Computed values

We ran PBE on magnetoplumbite-type BaFe12O19 and found that its unit-cell edge length a is 5.874 Å and its lattice parameter c is 23.253 Å. In experiments on BaFe12O19 (P63/mmc), a = 5.9, c = 23.22 Å (M-type hexaferrite, powder, X-ray diffraction).
We ran revTPSS on BaCrO4 (space group Pnma) and found that its formation energy from the elements is -2.39 eV atom⁻¹. Measurements on it find a formation enthalpy of -342.2 kcal/mol (298 K).
We ran LAK on Ti5Si3 (space group P63/mcm) and found that its elastic stiffness c33 is 294 GPa, its elastic stiffness c44 is 105 GPa and its elastic stiffness c66 is 96.3 GPa. In experiments on it, the C33 is 268 GPa (hexagonal Ti5Si3, 298 K), the C44 is 93 GPa (hexagonal Ti5Si3, 298 K) and the C66 is 89.3 GPa (single crystal, rectangular parallelepiped resonance).
When cubic SrF2 (space group Fm-3m) is calculated with HSEsol, the volume is 15.7 Å³ per atom. Experiment gives SrF2 (Fm-3m) a volume of 16.26 Å³/atom (diffraction).
When rocksalt EuTe (space group Fm-3m) is calculated with PBEsol, the elastic stiffness c33 is 109 GPa, the elastic stiffness c44 is 15.9 GPa and the elastic stiffness c66 is 15.9 GPa. In the lab, it shows a C44 of 16.3 GPa (single crystal, 77.6 K, ultrasonic velocities).
We ran revTPSS on beta-GaS (space group P63/mmc) (remark: it relaxed far from the starting structure) and found that its formation energy from the elements is -0.65 eV atom⁻¹. When GaS (P63/mmc) is measured, the formation enthalpy is -194.1 kJ/mol (298 K).
We ran B3LYP on CsSbSe2 (space group P21/c) (on the r2SCAN+rVV10 structure) and found that its calculated band-gap energy is 2.31 eV.
We ran r2SCANh on orthorhombic perovskite AgNbO3 (space group Pbcm) and found that its formation energy from the elements is -2.10 eV atom⁻¹.